Computed values

[hybrid DFT (HSE06)] Cu2NiV3(PO4)6 in P1: computed electronic band gap = 2.26 eV
[hybrid DFT (HSE06)] PtOF2 in Pca21, #29: computed smallest direct gap = 2.47 eV, computed band gap with SOC = 2.24 eV, computed spin-orbit-corrected direct band-gap energy = 2.41 eV
[r2SCAN+rVV10] cesium manganese telluride CsMnTe2 in C2/m, #12: hole effective mass at 20° from the c axis = 0.34 m₀, b-axis hole effective mass = 1.2 m₀, hole effective mass mh* at 19° to the [101] axis = 2.3 m₀
[r2SCAN+rVV10] C14H10MnN6O4 in Cc, #9: N 2p electron count per atom (filled states) = 3.0, centre of gravity of the occupied N 2p states with respect to the top of the valence band = -5.88 eV, H 1s electron count per atom (filled states) = 0.6, centre of gravity of the occupied H 1s states with respect to the top of the valence band = -6.97 eV
[DFT (r2SCAN)] Fe3Ir intermetallic in Fm-3m, #225: Fe-3d N(EF) per eV per Fe atom = 0.24, Ir-5d N(EF) per eV per Ir atom = 0.20
[DFT (r2SCAN)] AgIn5Ga4 intermetallic in P4/mmm, #123: color coordinate L* = 96, a* coordinate in CIELAB color space = 0.00, yellowness (b*) = 0.00, chroma (C*ab) = 0.00
[DFT (r2SCAN)] ZrCo3Al2 intermetallic in P4/mmm, #123: plasma energy = 3.51 eV, Fermi-surface rms average of vF = 4.06 ×10⁵ m/s, product of electrical resistivity ρ and carrier mean free path λ = 18.7 ×10⁻¹⁶ Ω m², minimum plasma frequency = 3.30 eV, maximum plasma frequency = 3.88 eV, electrical resistivity times electron mean free path (ρ·λ) for transport along the best axis = 16.1 ×10⁻¹⁶ Ω m²
[hybrid DFT (HSE06)] CsRbSe5 in Cm: computed electronic band gap = 1.63 eV
[DFT (r2SCAN)] Cu3Ag2Au3 intermetallic in Immm, #71: ε′(633 nm) = -11, optical dielectric constant (imaginary part, 633 nm) = 6.2
[r2SCAN+rVV10] MnSbTe4 in C2/m: DOS at EF = 0.49 per eV per atom
[r2SCAN+U] barium iron rhenium oxide Ba2FeReO6 in I4/mmm, #139: mean atoms-in-molecules (AIM) charge on Ba = 1.60 e, mean atoms-in-molecules (AIM) charge on Fe = 1.52 e, mean atoms-in-molecules (AIM) charge on Re = 2.78 e, mean atoms-in-molecules (AIM) charge on O = -1.25 e
[DFT (r2SCAN)] CuSbSe in Pnma, #62: mean atoms-in-molecules (AIM) charge on Cu = 0.34 e, mean atoms-in-molecules (AIM) charge on Sb = 0.30 e, mean atoms-in-molecules (AIM) charge on Se = -0.64 e
[DFT (r2SCAN)] BaNi2Al9 intermetallic in P6/mmm, #191: V/N = 17.8 A^3/atom
[DFT (r2SCAN)] Ca2PtO4 in Pbam: electron DOS mass mde = 3.4 m₀, effective conduction band density of states (300 K) = 1.5e+20 cm^-3, splitting between the lowest and second-lowest conduction bands = 0.00 eV, hole effective mass mp* = 2.1 m₀, valence-band density-of-states effective mass = 2.7 m₀, NV (300 K) = 1.1e+20 cm^-3
[DFT (r2SCAN)] YAu5 intermetallic in F-43m, #216: V/N = 19.4 A^3/atom
[r2SCAN+U] Na3PuBr7 in Cm: magnetic moment per atom = 0.00 μ_B/atom
[DFT (r2SCAN)] potassium copper chloride K4Cu3Cl10 in I4/mmm, #139: 11 component of the elastic stiffness tensor in Voigt notation = 53.1 GPa, 12 component of the elastic stiffness tensor in Voigt notation = 18.8 GPa, 13 component of the elastic stiffness tensor in Voigt notation = 25.9 GPa, 33 component of the elastic stiffness tensor in Voigt notation = 56.9 GPa, 44 component of the elastic stiffness tensor in Voigt notation = 11.5 GPa, 66 component of the elastic stiffness tensor in Voigt notation = 19.0 GPa
[DFT (r2SCAN)] NiSi in Pmmn (remark: metallic, and in good metals electrons carry most of the heat): electronic thermal conductivity κe at 300 K estimated using the Wiedemann-Franz law = 76 W m⁻¹ K⁻¹, bulk modulus divided by modulus of rigidity = 2.29, longitudinal acoustic velocity = 6.79 km/s, speed of sound (transverse waves) = 3.57 km/s, mean sound velocity vm = 3.99 km/s, ΘD = 529 K, κL,min = 1.5 W m⁻¹ K⁻¹; vs experiment: NiSi (Pnma): Debye temperature 497 K (single crystal, calorimetric, T^3 term of the low-temperature specific heat)
[r2SCAN+rVV10] sodium strontium cerium bromide Na2SrCeBr8 in P2/m, #10: Ce 5d electron count per atom (filled states) = 2.0, Ce 4f electron count per atom (filled states) = 1.0, centre of gravity of the occupied Ce 4f states with respect to the top of the valence band = -1.44 eV, Br 4p electron count per atom (filled states) = 5.5, centre of gravity of the occupied Br 4p states with respect to the top of the valence band = -1.56 eV
[r2SCAN shifted to the HSE06 gap+SOC] Bi4GeS7 in Cm, #8: 589 nm refractive index for polarization 11° off the c-axis = 4.16, b-axis refractive index at 589 nm = 4.52, n (λ = 589 nm, E at 26° to a) = 4.38
[DFT (r2SCAN)] SrRbH2F in P4/mmm, #123: V/N = 21.7 A^3/atom
[DFT (r2SCAN)] silver titanium fluoride AgTiF6 in P-1, #2: energy above hull (E_hull) = 0.0 meV per atom, cohesive energy = 4.37 eV atom⁻¹, density = 4.04 g/cm3
[r2SCAN+SOC] Rb3ScSb2Te6 in C2/m: r2SCAN Eg w/ SOC = 1.37 eV
[r2SCAN+rVV10] Ag3SiTe4 in I-42m, #121: plasma energy = 2.49 eV, Fermi-surface rms average of vF = 3.02 ×10⁵ m/s, product of electrical resistivity ρ and carrier mean free path λ = 26.4 ×10⁻¹⁶ Ω m², minimum plasma frequency = 2.42 eV, maximum plasma frequency = 2.53 eV, electrical resistivity times electron mean free path (ρ·λ) for transport along the best axis = 24.2 ×10⁻¹⁶ Ω m²